Relaxed structures from a DFT study of S on O's site in Al2O3 (R-3c)

They can include metastable forms and reference structures, such as a clean host or a free molecule. Learned potentials proposed many of the starting structures, and made any amorphous part.

A periodic cell (Al32O47S, charge +6), relaxed in r2SCAN with forces of up to 0.24 eV/Å left:
80
Lattice="-4.7595 -8.2436 0 -9.5189 0 0 -4.7595 -2.7479 -8.6638" pbc="T T T"
Al -14.257 -8.232 -8.425
Al -9.568 -8.205 -8.408
Al -7.136 -4.085 -8.44
O -13.36 -9.571 -7.562
O -15.935 -8.312 -7.633
O -13.554 -6.678 -7.559
O -8.849 -6.701 -7.578
O -6.162 -5.419 -7.569
O -8.837 -4.255 -7.57
O -6.483 -2.606 -7.585
O -8.522 -9.647 -7.499
O -11.175 -8.344 -7.549
O -11.279 -5.223 -7.366
O -13.306 -4.047 -7.432
O -11.176 -2.865 -7.441
Al -7.137 -6.789 -6.753
Al -9.371 -2.711 -6.75
Al -4.929 -2.636 -6.793
Al -11.962 -6.971 -6.688
S -11.913 -4.01 -6.423
Al -16.571 -9.335 -6.322
Al -11.917 -9.589 -6.236
Al -9.418 -5.576 -6.206
Al -14.376 -5.528 -6.209
O -15.067 -9.789 -5.438
O -10.19 -9.751 -5.409
O -12.65 -8.11 -5.38
O -7.885 -8.074 -5.424
O -15.221 -6.885 -5.417
O -10.485 -6.852 -5.422
O -7.821 -5.583 -5.417
O -12.642 -5.476 -5.423
O -10.381 -4.148 -5.441
O -5.368 -3.929 -5.423
O -8.097 -2.751 -5.403
Al -9.498 -8.235 -4.569
Al -14.312 -8.224 -4.548
Al -7.162 -4.12 -4.55
Al -11.863 -4.26 -4.174
Al -11.875 -6.969 -4.005
Al -7.142 -6.854 -4.05
Al -9.51 -2.698 -4.032
Al -4.896 -2.737 -3.954
O -10.935 -8.298 -3.266
O -13.55 -6.936 -3.26
O -8.661 -4.134 -3.28
O -6.501 -2.872 -3.255
O -3.984 -1.313 -3.317
O -8.821 -1.217 -3.274
O -6.217 -8.235 -3.245
O -8.802 -6.995 -3.244
O -6.417 -5.35 -3.245
O -3.858 -4.07 -3.218
O -11.168 -2.881 -3.248
O -11.199 -5.487 -3.127
Al -7.182 -1.365 -2.567
Al -9.497 -5.523 -2.389
Al -4.796 -5.49 -2.395
Al -2.371 -1.352 -2.417
Al -14.311 -8.204 -1.925
Al -9.505 -8.234 -1.923
Al -7.168 -4.128 -1.914
Al -11.899 -4.112 -1.759
O -7.871 -8.365 -1.088
O -12.612 -8.291 -1.133
O -5.486 -6.728 -1.05
O -8.082 -5.483 -1.075
O -10.257 -4.276 -1.067
O -7.928 -2.614 -1.119
O -3.038 -2.605 -1.066
O -5.659 -1.412 -1.123
O -10.264 -6.814 -1.015
O -12.897 -5.427 -1.044
O -5.544 -4.157 -1.021
O -10.389 -1.348 -1.038
Al -11.951 -6.763 -0.36
Al -7.16 -6.856 -0.272
Al -9.572 -2.816 -0.315
Al -4.645 -2.723 -0.331
Al -7.146 -1.348 -0.14

A periodic cell (Al32O47S, charge +5, atomic moments summing to 0.8 μB), relaxed in r2SCAN with forces of up to 0.29 eV/Å left:
80
Lattice="-4.7595 -8.2436 0 -9.5189 0 0 -4.7595 -2.7479 -8.6638" pbc="T T T"
Al -14.262 -8.231 -8.412
Al -9.554 -8.211 -8.414
Al -7.157 -4.092 -8.438
O -13.366 -9.57 -7.555
O -11.168 -8.354 -7.553
O -15.932 -8.294 -7.622
O -13.555 -6.656 -7.568
O -8.799 -6.73 -7.584
O -11.036 -5.469 -7.61
O -6.146 -5.402 -7.562
O -8.814 -4.223 -7.563
O -6.493 -2.606 -7.588
O -8.531 -9.628 -7.495
O -11.162 -2.797 -7.481
O -13.302 -3.982 -7.424
Al -4.957 -2.604 -6.781
Al -11.904 -6.889 -6.748
Al -7.145 -6.757 -6.749
Al -9.356 -2.713 -6.711
S -12.016 -3.703 -6.405
Al -16.58 -9.29 -6.304
Al -9.49 -5.541 -6.265
Al -11.925 -9.548 -6.236
Al -14.343 -5.536 -6.184
O -15.064 -9.755 -5.439
O -10.199 -9.737 -5.401
O -12.658 -8.082 -5.404
O -7.897 -8.058 -5.402
O -15.234 -6.876 -5.408
O -10.476 -6.842 -5.411
O -7.859 -5.569 -5.43
O -12.653 -5.516 -5.379
O -10.318 -4.05 -5.391
O -5.37 -3.922 -5.423
O -8.071 -2.72 -5.389
Al -9.515 -8.216 -4.564
Al -7.17 -4.12 -4.559
Al -14.31 -8.223 -4.544
Al -11.829 -4.302 -4.198
Al -7.156 -6.857 -4.053
Al -11.898 -6.954 -4.047
Al -9.52 -2.718 -4.034
Al -4.892 -2.746 -3.941
O -10.953 -8.286 -3.271
O -6.42 -5.362 -3.259
O -8.653 -4.14 -3.263
O -3.992 -1.311 -3.316
O -8.823 -1.23 -3.27
O -6.225 -8.242 -3.242
O -13.555 -6.964 -3.239
O -8.806 -6.997 -3.23
O -3.845 -4.085 -3.228
O -11.18 -2.89 -3.236
O -6.502 -2.874 -3.25
O -11.191 -5.505 -3.121
Al -7.182 -1.358 -2.538
Al -9.506 -5.53 -2.38
Al -4.797 -5.502 -2.394
Al -2.383 -1.361 -2.411
Al -14.303 -8.227 -1.915
Al -9.51 -8.245 -1.921
Al -7.166 -4.144 -1.924
Al -11.93 -4.114 -1.768
O -5.656 -1.42 -1.153
O -12.604 -8.358 -1.092
O -7.873 -8.365 -1.089
O -12.884 -5.467 -1.053
O -8.085 -5.489 -1.069
O -10.277 -4.287 -1.067
O -5.516 -4.212 -1.077
O -7.948 -2.646 -1.128
O -10.263 -6.824 -1.005
O -5.486 -6.755 -1.046
O -3.084 -2.616 -1.048
O -10.408 -1.366 -1.042
Al -7.16 -6.862 -0.264
Al -11.951 -6.808 -0.349
Al -9.592 -2.832 -0.324
Al -4.724 -2.753 -0.261
Al -7.089 -1.486 -0.088

A periodic cell (Al32O47S, charge +6), relaxed in r2SCAN with forces of up to 0.25 eV/Å left:
80
Lattice="-4.7595 -8.2436 0 -9.5189 0 0 -4.7595 -2.7479 -8.6638" pbc="T T T"
Al -14.26 -8.229 -8.447
Al -9.49 -8.175 -8.405
Al -11.869 -4.156 -8.388
Al -7.205 -4.099 -8.417
Al -4.765 -2.724 -8.39
O -15.932 -8.282 -7.657
O -13.381 -9.628 -7.624
O -8.603 -9.61 -7.591
O -11.146 -8.36 -7.615
O -13.521 -6.73 -7.623
O -8.784 -6.737 -7.553
O -6.204 -5.443 -7.625
O -8.799 -4.223 -7.553
O -11.202 -2.621 -7.589
O -6.415 -2.623 -7.641
O -10.971 -5.492 -7.547
O -13.532 -4.143 -7.534
Al -11.87 -6.888 -6.75
Al -7.13 -6.79 -6.758
Al -9.549 -2.756 -6.744
Al -12.011 -9.627 -6.374
Al -16.548 -9.443 -6.432
Al -14.222 -5.571 -6.359
Al -9.523 -5.499 -6.152
S -4.672 -2.77 -5.571
O -15.041 -9.729 -5.468
O -12.613 -8.137 -5.47
O -15.203 -6.84 -5.473
O -5.527 -3.968 -5.453
O -10.276 -9.814 -5.419
O -7.88 -8.181 -5.443
O -10.439 -6.904 -5.392
O -12.641 -5.559 -5.422
O -7.85 -5.592 -5.397
O -10.288 -4.003 -5.394
O -8.059 -2.746 -5.432
Al -14.28 -8.234 -4.71
Al -9.455 -8.184 -4.497
Al -7.246 -4.099 -4.48
Al -11.802 -4.283 -4.429
Al -11.882 -6.939 -4.107
Al -7.115 -6.837 -4.113
Al -9.553 -2.733 -4.116
O -6.212 -8.233 -3.317
O -13.542 -6.985 -3.314
O -3.827 -4.117 -3.261
O -11.204 -2.854 -3.27
O -8.797 -1.261 -3.311
O -4.02 -1.287 -3.268
O -10.969 -8.289 -3.247
O -8.76 -6.987 -3.244
O -11.174 -5.446 -3.209
O -6.385 -5.368 -3.248
O -8.625 -4.098 -3.235
O -6.429 -2.863 -3.209
Al -4.727 -5.543 -2.461
Al -4.762 -2.751 -2.524
Al -2.36 -1.319 -2.474
Al -9.503 -5.505 -2.423
Al -7.202 -1.383 -2.443
Al -14.278 -8.242 -2.197
Al -9.5 -8.196 -1.909
Al -11.866 -4.155 -1.881
Al -7.191 -4.117 -1.899
O -5.436 -4.122 -1.171
O -3.218 -2.647 -1.172
O -5.609 -1.459 -1.164
O -7.849 -8.38 -1.113
O -10.232 -6.76 -1.097
O -12.852 -5.495 -1.095
O -8.06 -5.488 -1.098
O -10.242 -4.235 -1.108
O -7.867 -2.592 -1.064
O -12.743 -8.328 -1.022
O -5.435 -6.867 -1.028
O -10.348 -1.271 -1.021
Al -7.189 -6.856 -0.296
Al -11.85 -6.826 -0.325
Al -9.523 -2.805 -0.303
Al -4.76 -2.736 -0.02

A periodic cell (Al32O47S, charge +4), relaxed in r2SCAN with forces of up to 0.32 eV/Å left:
80
Lattice="-4.7595 -8.2436 0 -9.5189 0 0 -4.7595 -2.7479 -8.6638" pbc="T T T"
Al -14.256 -8.231 -8.442
Al -9.496 -8.16 -8.44
Al -11.857 -4.178 -8.434
Al -7.205 -4.11 -8.434
Al -4.744 -2.729 -8.122
O -8.532 -9.519 -7.67
O -13.517 -4.305 -7.678
O -6.475 -2.619 -7.666
O -13.379 -9.617 -7.602
O -15.908 -8.28 -7.644
O -11.149 -8.344 -7.634
O -13.534 -6.765 -7.605
O -8.783 -6.73 -7.565
O -10.968 -5.505 -7.561
O -6.228 -5.463 -7.642
O -8.807 -4.223 -7.563
O -11.217 -2.639 -7.573
Al -7.128 -6.801 -6.757
Al -11.887 -6.89 -6.749
Al -9.538 -2.744 -6.741
Al -16.566 -9.446 -6.416
Al -11.943 -9.63 -6.333
Al -14.251 -5.532 -6.337
Al -9.528 -5.497 -6.153
S -4.628 -2.737 -5.73
O -15.045 -9.727 -5.456
O -15.206 -6.847 -5.459
O -10.307 -9.728 -5.366
O -7.88 -8.167 -5.434
O -12.613 -8.139 -5.45
O -10.438 -6.902 -5.394
O -12.635 -5.572 -5.43
O -7.848 -5.589 -5.403
O -5.476 -4.064 -5.388
O -10.305 -3.997 -5.399
O -8.064 -2.745 -5.429
Al -14.281 -8.233 -4.675
Al -9.49 -8.251 -4.518
Al -11.87 -4.234 -4.454
Al -7.148 -4.084 -4.529
Al -11.879 -6.915 -4.107
Al -7.134 -6.841 -4.109
Al -9.539 -2.75 -4.116
O -6.21 -8.221 -3.291
O -13.538 -6.998 -3.291
O -8.781 -6.984 -3.259
O -8.607 -4.114 -3.265
O -11.208 -2.839 -3.275
O -8.815 -1.26 -3.29
O -10.992 -8.263 -3.209
O -11.166 -5.422 -3.232
O -6.395 -5.389 -3.219
O -3.815 -4.139 -3.228
O -6.428 -2.861 -3.211
O -4.019 -1.248 -3.217
Al -4.754 -2.752 -2.601
Al -4.726 -5.552 -2.457
Al -9.504 -5.498 -2.435
Al -7.209 -1.384 -2.448
Al -2.351 -1.308 -2.448
Al -14.284 -8.242 -2.108
Al -9.509 -8.186 -1.922
Al -11.858 -4.151 -1.906
Al -7.191 -4.137 -1.931
O -5.44 -4.126 -1.175
O -3.22 -2.646 -1.176
O -5.62 -1.448 -1.154
O -7.867 -8.363 -1.108
O -10.241 -6.752 -1.088
O -12.836 -5.48 -1.119
O -8.065 -5.494 -1.103
O -10.235 -4.229 -1.121
O -7.857 -2.626 -1.113
O -12.728 -8.342 -1.009
O -5.439 -6.843 -1.015
O -10.393 -1.299 -1.039
Al -7.191 -6.852 -0.278
Al -11.867 -6.811 -0.314
Al -9.501 -2.798 -0.287
Al -4.76 -2.735 -0.048

A periodic cell (Al32O47S, charge +5, atomic moments summing to 0.8 μB), relaxed in r2SCAN with forces of up to 0.20 eV/Å left:
80
Lattice="-4.7595 -8.2436 0 -9.5189 0 0 -4.7595 -2.7479 -8.6638" pbc="T T T"
Al -14.259 -8.228 -8.442
Al -9.489 -8.174 -8.415
Al -11.867 -4.173 -8.409
Al -7.202 -4.101 -8.417
Al -4.749 -2.732 -8.336
O -13.374 -9.624 -7.613
O -8.572 -9.585 -7.639
O -11.149 -8.35 -7.63
O -15.925 -8.284 -7.649
O -13.531 -6.745 -7.611
O -8.783 -6.738 -7.554
O -10.97 -5.499 -7.551
O -6.219 -5.455 -7.637
O -13.536 -4.227 -7.636
O -8.801 -4.223 -7.552
O -11.209 -2.633 -7.585
O -6.416 -2.623 -7.646
Al -11.881 -6.89 -6.751
Al -7.127 -6.793 -6.757
Al -9.545 -2.749 -6.743
Al -11.972 -9.629 -6.357
Al -16.566 -9.451 -6.432
Al -14.239 -5.531 -6.356
Al -9.527 -5.5 -6.152
O -15.047 -9.728 -5.47
O -12.614 -8.136 -5.465
O -15.206 -6.836 -5.471
S -4.657 -2.741 -5.548
O -10.309 -9.754 -5.387
O -7.886 -8.184 -5.439
O -10.443 -6.902 -5.392
O -12.642 -5.554 -5.427
O -7.853 -5.594 -5.398
O -10.294 -4.003 -5.394
O -5.525 -3.999 -5.432
O -8.062 -2.746 -5.432
Al -14.284 -8.231 -4.709
Al -9.479 -8.217 -4.503
Al -7.203 -4.096 -4.501
Al -11.823 -4.268 -4.432
Al -11.882 -6.932 -4.107
Al -7.126 -6.838 -4.111
Al -9.546 -2.741 -4.119
O -6.213 -8.229 -3.314
O -13.543 -6.987 -3.311
O -8.772 -6.986 -3.252
O -8.614 -4.106 -3.251
O -11.205 -2.847 -3.274
O -8.803 -1.261 -3.312
O -10.982 -8.273 -3.222
O -11.168 -5.438 -3.217
O -6.391 -5.38 -3.231
O -3.813 -4.132 -3.234
O -6.422 -2.864 -3.21
O -4.022 -1.261 -3.227
Al -4.726 -5.546 -2.456
Al -4.754 -2.753 -2.549
Al -2.354 -1.313 -2.457
Al -9.502 -5.501 -2.425
Al -7.204 -1.385 -2.447
Al -14.28 -8.243 -2.181
Al -9.503 -8.194 -1.911
Al -11.861 -4.153 -1.883
Al -7.187 -4.129 -1.914
O -5.434 -4.124 -1.171
O -3.218 -2.644 -1.169
O -5.613 -1.459 -1.154
O -7.854 -8.37 -1.102
O -10.234 -6.756 -1.089
O -12.844 -5.49 -1.103
O -8.063 -5.492 -1.099
O -10.233 -4.227 -1.111
O -7.856 -2.612 -1.095
O -12.739 -8.335 -1.03
O -5.434 -6.865 -1.028
O -10.368 -1.276 -1.04
Al -7.186 -6.852 -0.284
Al -11.861 -6.823 -0.32
Al -9.503 -2.79 -0.288
Al -4.758 -2.737 -0.025

A periodic cell (Al32O47S, charge +2), relaxed in r2SCAN with forces of up to 0.14 eV/Å left:
80
Lattice="-4.7595 -8.2436 0 -9.5189 0 0 -4.7595 -2.7479 -8.6638" pbc="T T T"
Al -14.272 -8.232 -8.456
Al -9.522 -8.252 -8.4
Al -11.905 -4.117 -8.397
Al -7.157 -4.124 -8.443
O -13.351 -9.595 -7.611
O -11.161 -8.369 -7.561
O -15.916 -8.275 -7.643
O -8.77 -6.757 -7.598
O -13.567 -6.742 -7.623
O -6.194 -5.451 -7.596
O -8.782 -4.246 -7.624
O -11.142 -2.604 -7.585
O -6.465 -2.633 -7.611
O -8.573 -9.64 -7.516
O -10.983 -5.485 -7.545
O -13.513 -4.165 -7.48
Al -11.917 -6.898 -6.772
Al -7.113 -6.807 -6.754
Al -9.464 -2.75 -6.807
Al -4.895 -2.721 -6.816
Al -16.5 -9.425 -6.389
Al -11.895 -9.606 -6.257
Al -14.282 -5.477 -6.269
Al -9.44 -5.541 -6.329
O -14.887 -9.683 -5.493
O -10.199 -9.756 -5.414
O -12.615 -8.168 -5.401
O -7.85 -8.092 -5.438
O -15.193 -6.852 -5.432
O -10.446 -6.837 -5.4
O -12.671 -5.746 -5.439
O -7.828 -5.595 -5.445
O -10.073 -4.05 -5.45
O -5.43 -3.974 -5.385
O -7.999 -2.751 -5.441
S -12.357 -2.678 -4.873
Al -11.56 -4.636 -4.763
Al -14.288 -8.214 -4.577
Al -9.502 -8.241 -4.574
Al -7.134 -4.136 -4.572
Al -9.403 -2.701 -4.182
Al -11.948 -7.016 -4.059
Al -7.155 -6.855 -4.103
Al -4.855 -2.799 -3.915
O -11.305 -2.655 -3.509
O -6.241 -8.227 -3.263
O -8.81 -6.97 -3.265
O -8.642 -4.102 -3.264
O -10.996 -8.28 -3.231
O -13.575 -7.002 -3.232
O -11.198 -5.428 -3.239
O -6.449 -5.376 -3.247
O -6.482 -2.865 -3.206
O -8.812 -1.262 -3.244
O -4.09 -1.23 -3.184
O -3.932 -4.16 -3.084
Al -9.522 -5.49 -2.415
Al -4.832 -5.54 -2.369
Al -7.179 -1.379 -2.362
Al -2.441 -1.262 -2.348
Al -14.299 -8.248 -1.929
Al -9.564 -8.227 -1.912
Al -12.032 -4.194 -1.886
Al -7.173 -4.11 -1.902
O -10.314 -4.195 -1.177
O -12.657 -8.366 -1.069
O -7.902 -8.332 -1.077
O -5.517 -6.778 -1.066
O -10.271 -6.741 -1.095
O -8.095 -5.479 -1.093
O -7.903 -2.624 -1.054
O -3.11 -2.628 -1.112
O -10.469 -1.376 -1.112
O -5.712 -1.372 -1.066
O -12.866 -5.554 -1.037
O -5.541 -4.247 -1.032
Al -11.908 -6.898 -0.276
Al -9.557 -2.766 -0.28
Al -4.781 -2.748 -0.268
Al -7.169 -6.852 -0.249

A periodic cell (Al32O47S, charge +3, atomic moments summing to 0.6 μB), relaxed in r2SCAN with forces of up to 0.44 eV/Å left:
80
Lattice="-4.7595 -8.2436 0 -9.5189 0 0 -4.7595 -2.7479 -8.6638" pbc="T T T"
Al -9.502 -8.189 -8.469
Al -11.877 -4.162 -8.479
Al -7.181 -4.11 -8.466
Al -14.26 -8.237 -8.447
O -8.534 -9.544 -7.663
O -11.164 -8.321 -7.671
O -6.238 -5.487 -7.67
O -13.528 -4.302 -7.676
O -13.365 -9.614 -7.603
O -15.914 -8.302 -7.645
O -13.535 -6.763 -7.62
O -8.794 -6.744 -7.589
O -10.972 -5.485 -7.592
O -8.795 -4.225 -7.587
O -11.211 -2.646 -7.585
O -6.46 -2.619 -7.649
Al -4.737 -2.738 -7.509
Al -11.878 -6.874 -6.765
Al -7.137 -6.82 -6.767
Al -9.524 -2.743 -6.754
Al -16.569 -9.466 -6.396
Al -11.937 -9.598 -6.311
Al -14.247 -5.584 -6.336
Al -9.522 -5.483 -6.194
O -15.032 -9.734 -5.456
O -10.286 -9.486 -5.486
O -12.628 -8.117 -5.455
O -15.209 -6.89 -5.467
O -7.868 -8.155 -5.434
O -10.446 -6.846 -5.413
O -12.627 -5.581 -5.444
O -7.862 -5.606 -5.423
O -5.516 -4.261 -5.39
O -10.287 -3.993 -5.422
O -8.043 -2.745 -5.438
S -4.627 -2.77 -5.336
Al -14.28 -8.242 -4.631
Al -9.496 -8.18 -4.533
Al -11.861 -4.228 -4.483
Al -7.15 -4.116 -4.547
Al -11.891 -6.903 -4.116
Al -7.122 -6.85 -4.117
Al -9.533 -2.748 -4.125
O -6.202 -8.218 -3.286
O -13.539 -7.004 -3.287
O -8.775 -6.962 -3.266
O -8.613 -4.114 -3.278
O -11.217 -2.85 -3.305
O -8.821 -1.261 -3.292
O -10.978 -8.234 -3.225
O -11.161 -5.419 -3.244
O -6.423 -5.392 -3.221
O -3.805 -4.187 -3.202
O -6.45 -2.852 -3.228
O -4.003 -1.2 -3.203
Al -4.748 -2.747 -2.681
Al -4.757 -5.575 -2.451
Al -7.205 -1.35 -2.463
Al -2.329 -1.317 -2.452
Al -9.507 -5.492 -2.437
Al -14.28 -8.243 -2.012
Al -9.497 -8.184 -1.929
Al -11.87 -4.169 -1.915
Al -7.195 -4.129 -1.941
O -5.446 -4.114 -1.201
O -3.23 -2.654 -1.204
O -5.611 -1.45 -1.181
O -12.644 -8.364 -1.084
O -7.858 -8.348 -1.097
O -10.235 -6.754 -1.09
O -5.466 -6.769 -1.082
O -12.83 -5.498 -1.105
O -8.076 -5.487 -1.11
O -10.242 -4.235 -1.128
O -7.869 -2.629 -1.12
O -10.449 -1.36 -1.109
Al -11.872 -6.847 -0.322
Al -7.164 -6.836 -0.292
Al -9.525 -2.778 -0.309
Al -4.761 -2.739 -0.087

A periodic cell (Al76O113S, charge +4), relaxed in r2SCAN:
190
Lattice="7.1392 9.6176 4.3319 11.8987 -1.3739 -4.3319 -4.7595 10.9915 -4.3319" pbc="T T T"
Al 7.152 9.633 -8.054
O 7.917 8.052 -7.65
O 8.114 11.114 -7.651
O 5.406 9.718 -7.637
Al 9.63 11.176 -6.395
Al 7.146 6.808 -6.314
Al 4.692 10.986 -6.311
S 7.278 9.625 -5.692
O 8.781 4.24 -5.415
O 6.219 5.509 -5.412
O 10.953 5.501 -5.407
O 4.044 6.786 -5.409
O 8.763 6.806 -5.413
O 6.407 8.313 -5.374
O 1.642 8.366 -5.412
O 11.106 8.362 -5.404
O 3.848 9.621 -5.412
O 1.639 10.883 -5.416
O 6.351 10.877 -5.352
O 11.129 10.895 -5.415
O 8.768 12.428 -5.416
O 4.033 12.455 -5.409
O 6.222 13.704 -5.404
O 10.962 13.744 -5.425
O 8.786 14.993 -5.414
Al 7.125 4.118 -4.57
Al 11.904 4.148 -4.576
Al 0.004 8.232 -4.577
Al 2.373 12.364 -4.571
Al 11.895 12.382 -4.562
Al 9.496 16.488 -4.571
Al 4.72 8.266 -4.51
Al 7.153 12.382 -4.499
Al 9.568 8.111 -4.433
Al 11.874 1.473 -4.096
Al 9.514 5.432 -4.083
Al 4.755 5.512 -4.09
Al -2.316 9.583 -4.092
Al 2.344 9.63 -4.093
Al 11.879 9.624 -4.088
Al 4.756 13.729 -4.083
Al 9.531 13.761 -4.087
Al 11.831 17.816 -4.087
O 8.024 -0.001 -3.257
O 12.637 2.888 -3.251
O 3.107 5.411 -3.251
O 0.715 6.99 -3.25
O 10.189 9.496 -3.286
O -1.628 13.713 -3.296
O 10.254 15.241 -3.255
O 15.017 15.197 -3.255
O 8.061 16.489 -3.252
O 12.833 16.487 -3.253
O 10.238 1.243 -3.246
O 7.859 2.849 -3.245
O 5.686 4.139 -3.247
O 10.442 4.091 -3.247
O 7.874 5.362 -3.246
O 12.621 5.381 -3.25
O 10.24 6.926 -3.206
O 5.474 7.001 -3.233
O -1.457 8.227 -3.247
O 8.067 8.194 -3.203
O 12.779 8.244 -3.246
O 3.276 8.265 -3.236
O 0.692 9.517 -3.249
O 5.445 9.529 -3.196
O -1.714 11.127 -3.189
O 3.069 11.106 -3.242
O 7.897 11.118 -3.206
O 12.596 11.106 -3.245
O 0.893 12.377 -3.245
O 5.69 12.363 -3.226
O 10.444 12.39 -3.25
O 3.102 13.613 -3.243
O 7.882 13.63 -3.237
O 12.628 13.633 -3.247
O 5.495 15.208 -3.244
O 10.219 17.754 -3.249
Al 7.134 9.612 -2.601
Al 9.507 2.731 -2.396
Al 4.76 2.771 -2.414
Al 14.282 2.833 -2.419
Al -2.369 6.848 -2.411
Al 7.12 6.789 -2.415
Al 11.914 6.844 -2.393
Al 2.35 6.879 -2.412
Al -0.012 10.997 -2.4
Al 4.684 11.034 -2.412
Al 9.572 11.033 -2.417
Al 14.25 10.993 -2.402
Al 2.383 15.102 -2.402
Al 7.146 15.134 -2.408
Al 11.894 15.118 -2.403
Al 9.483 19.231 -2.405
Al 4.754 0.016 -1.928
Al 7.142 4.102 -1.92
Al 11.881 4.108 -1.917
Al 2.397 4.163 -1.941
Al -0.018 8.249 -1.928
Al 9.534 8.172 -1.865
Al 4.678 8.254 -1.904
Al 14.241 8.254 -1.927
Al 2.349 12.374 -1.92
Al 7.165 12.429 -1.896
Al 11.901 12.383 -1.918
Al 16.637 12.361 -1.927
Al 0.01 16.489 -1.929
Al 4.763 16.457 -1.928
Al 9.523 16.495 -1.92
O 6.438 8.266 -1.187
O 8.653 9.689 -1.187
O 6.306 10.904 -1.179
O 4.022 1.493 -1.089
O 6.214 2.75 -1.081
O 1.443 2.789 -1.131
O -0.742 3.998 -1.086
O 4.04 4.031 -1.09
O 8.79 3.993 -1.079
O 1.645 5.622 -1.089
O 6.405 5.638 -1.08
O 11.168 5.595 -1.08
O 15.943 5.618 -1.085
O 3.826 6.887 -1.073
O 13.344 6.871 -1.083
O 1.626 8.146 -1.088
O 11.155 8.134 -1.074
O 15.907 8.121 -1.113
O 13.528 9.735 -1.077
O 4.009 9.752 -1.052
O 1.417 10.999 -1.08
O 10.938 10.97 -1.091
O 15.723 10.991 -1.09
O 4.043 12.242 -1.077
O 8.801 12.254 -1.056
O 13.535 12.255 -1.079
O 1.639 13.849 -1.077
O 6.408 13.853 -1.07
O 11.171 13.864 -1.083
O 3.832 15.101 -1.076
O 8.596 15.124 -1.091
O 1.649 16.372 -1.091
O 6.406 16.377 -1.085
O 4.046 17.97 -1.118
O 6.187 19.264 -1.073
O 8.576 6.847 -1.044
Al 2.397 1.466 -0.309
Al 16.575 9.617 -0.262
Al 2.412 17.796 -0.269
Al 4.748 5.515 -0.243
Al 9.531 5.462 -0.23
Al 2.335 9.623 -0.235
Al 11.889 9.612 -0.235
Al 4.759 13.743 -0.237
Al 9.525 13.774 -0.242
Al 7.127 9.622 -0.098
Al 4.797 2.785 0.225
Al 2.363 6.887 0.231
Al 11.896 6.861 0.245
Al 14.244 11.003 0.245
Al 2.378 15.084 0.245
Al 7.136 15.125 0.235
Al 7.166 6.82 0.266
Al 4.688 10.992 0.262
Al 9.537 11.05 0.261
O 5.498 4.266 1.077
O 3.317 5.54 1.084
O 8.07 5.473 1.092
O 10.252 6.74 1.076
O 5.513 6.818 1.082
O 3.074 8.367 1.076
O 7.858 8.356 1.096
O 12.591 8.362 1.092
O 5.67 9.627 1.097
O 10.37 9.622 1.085
O 3.066 10.885 1.087
O 7.865 10.884 1.096
O 12.591 10.884 1.079
O 5.509 12.428 1.085
O 10.255 12.504 1.083
O 3.304 13.719 1.083
O 8.068 13.766 1.068
O 5.489 14.98 1.091
Al 9.537 8.192 1.909
Al 4.693 8.252 1.914
Al 7.164 12.424 1.904
Al 7.126 9.621 2.338
O 6.288 8.32 3.356
O 8.671 9.547 3.373
O 6.436 11 3.37
